According to GW (G0W0@PBE), Ba2SnTiO6 [P4/mmm] (+3% uniaxial strain along [100]) has a calculated bandgap of 2.8 eV.

At the revPBE level, SnGe2C3 [Cc] (P1 order) shows a calculated bandgap of 1.4 eV.

At the DFT (PBEsol) level, Cd3 S4 Sn1 [Cmmm, no. 65] shows an E_f of -0.5 eV per atom.

At the MACE-MPA-0 (machine-learned potential) level, As1 Cl1 Cu2 [P3m1, no. 156] shows a lowest optical phonon frequency at Γ (imaginary shown as negative) of 33.36 cm^-1.

At the DFT-LDA level, Pb1 Sn1 Y6 [P4/mmm, no. 123] shows a volume per atom of 26 Å^3/atom.

According to r2SCAN meta-GGA, S3 Sb4 Te3 [R3m, no. 160] (remark: doubtful: it includes the strain energy of another functional's geometry) has an E_f of -0.2 eV per atom.

At the DFT (PBEsol) level, Ag1 Br1 Ni1 P1 [R3m, no. 160] shows an E_f of -0.1 eV per atom.

According to MACE-MPA-0+D3(BJ) (machine-learned potential), La1 Nb1 O6 Pb2 [Amm2, no. 38] ((001) biaxial strain, ε = -0.75%) has a strain energy per atom of 0.801 meV/atom and an average in-plane normal stress (+ tensile, − compressive) of -0.970 GPa.

At the DFT (PBEsol) level, Hf1 O4 Si1 [P4̄m2, no. 115] shows a volume per atom of 10 Å^3/atom. When Hf1 O4 Si1 (I41/amd) is measured, the volume is 10.73 Å³/atom (diffraction).

At the DFT (PBE) level, O1 Zn1 [R3̄m, no. 166] (in the NiO lattice) shows an average distance from each atom to its closest neighbor of 2.095 angstrom and an average Zn-site bond length (6 nearest neighbors) of 2.095 angstrom.

At the r2SCAN meta-GGA level, Al1 Ga2 Sb3 [C222₁, no. 20] shows a volume per atom of 29 Å^3/atom.

At the MACE-MPA-0 (machine-learned potential) level, O9 Pb3 Ti2 Zr1 [P4mm, no. 99] ((001) biaxial strain, ε = +0.75%) shows a strain energy per atom of 0.642 meV/atom and an average in-plane normal stress (+ tensile, − compressive) of 0.892 GPa.

According to MACE-MPA-0 (machine-learned potential), Mg1 O1 [F4̄3m, no. 216] has a volume per atom of 12 Å^3/atom. Measurements on Mg1 O1 (Fm-3m) find a volume of 9.34 Å³/atom (296 K, diffraction).

At the DFT (PBEsol) level, Al1 B1 N2 [P3m1, no. 156] ((0001) biaxial strain, ε = -2%) (remark: without LO-TO splitting) shows a highest phonon wavenumber at q = 0 (without LO–TO splitting) of 1025 cm^-1.

According to PBE+U, Cr1 Ge2 Li1 O6 [C2/c, no. 15] has a magnetization M of 0.3 μ_B/atom.

According to DFT-LDA, YScSi2O7 [C2] (-1.5% biaxial strain in the (001) plane) has a calculated bandgap of 4.5 eV.

According to DFT (PBE), Cd3 Hg2 S3 Se2 [R3m, no. 160] ((0001) biaxial strain, ε = -1%) has a strain energy per atom of 1.480 meV/atom and an average in-plane normal stress (+ tensile, − compressive) of -0.858 GPa.

According to SevenNet-0 (machine-learned potential), an atomically thin sheet of Cu1 O2 Pb1 has an E_f of -0.8 eV per atom.

At the DFT (PBE) level, La1 Nb1 Si2 [Pmn2₁, no. 31] (in the ScNbSi₂ lattice) shows an average distance from each atom to its closest neighbor of 2.514 angstrom and an average La-site bond length (7 nearest neighbors) of 2.894 angstrom.

According to SCAN, low kalsilite (KAlSiO₄) has a volume per atom of 14 Å^3/atom. Experiment gives KAlSiO4 (P63) a volume of 14.32 Å³/atom (diffraction).

At the MACE-MPA-0 (machine-learned potential) level, Hf1 Mo1 N4 Ti2 [P4/mmm, no. 123] shows a lowest optical phonon frequency at Γ (imaginary shown as negative) of 85.12 cm^-1.

According to LDA (VWN), fcc In has a density of states within about 0.2 eV of the Fermi energy of 0.432 states/eV per atom and a Fermi-surface average of v_F of 14.42 10⁵ m/s.

According to r²SCAN+rVV10, Ge2 N4 Sn1 [Imma, no. 74] ((001) biaxial strain, ε = -1%) has a volume per atom of 11 Å^3/atom.

At the MACE-MPA-0+D3(BJ) (machine-learned potential) level, Ga1 In1 O6 Sc2 [P3̄m1, no. 164] shows a B_0 of 155 GPa.